1. Ti2MgO4 [Cmcm]: HSE density of states N(E) averaged over approximately E_F ± 0.4 eV 0.238 states/eV per atom
2. Al7As2Sb5 [R3m], -1% uniaxial strain along [11-20]: PET-OMAD-S (machine-learned potential) (remark: without LO-TO splitting) highest phonon wavenumber at q = 0 (without LO–TO splitting) 352 1/cm
3. rhombohedral KNbO3 [R3m]: r2SCANh atomic volume 12.9 Å³/atom; vs measured: KNbO3 (P4mm): volume 12.98 Å³/atom (diffraction)
4. GaAl5Sb5As [Cm]: optB88-vdW computed minimum direct band gap 0.795 eV